DFT results

According to r²SCAN, tetragonal Mn2 Si1 Sn1 Y1 (space group I4mm) (uniaxially strained by +1% along [110]) has a net moment of 0.00 μB/atom. According to HSE, orthorhombic Ba1 Cu2 S4 Sn1 (space group I222) (under 2 GPa) has a lattice constant a of 6.341 Å, a lattice constant b of 7.247 Å, a lattice constant c of 8.021 Å, a density of 4.607 g/cm³, a mean distance to the nearest neighbour of 2.348 Å and a shortest distance from Ba to its first shell of neighbours of 3.217 Å. In the lab, Ba1 Cu2 S4 Sn1 (trigonal, P31) at ambient pressure shows a density of 4.574 g/cm³ (single crystal, calculated from X-ray cell). According to r2SCAN+D3(BJ), monoclinic S5 Te3 V2 W2 (space group Pm) has a density of states within about 0.4 eV of the Fermi level of 0.502 states/eV per atom. At the vdW-DF-C09 level, monoclinic Ge2 K2 Se5 (space group P2_1/c) shows a volume of 30.9 Å³/atom. In experiments on it, the volume is 31.09 Å³/atom (100 K, diffraction). At the r²SCAN level, a sheet of SnGeTe4 (remark: doubtful) shows a density of states within about 0.2 eV of the Fermi level of 0.524 states/eV per atom. According to r²SCAN, orthorhombic Au1 Pb2 Pt1 (space group Pmma) has a volume of 23.6 Å³/atom. At the HSE level, trigonal Bi1 Pd2 Te3 (space group P-3m1) shows a computed band gap of 0.00 eV. According to PBEsol+DMFT, LiNi2 (space group Fd-3m) has a largest lasting moment of a d shell in the paramagnet of 0.270 μB, a largest instantaneous moment of a d shell of 0.999 μB and a mass enhancement of the quasiparticles of 2.134.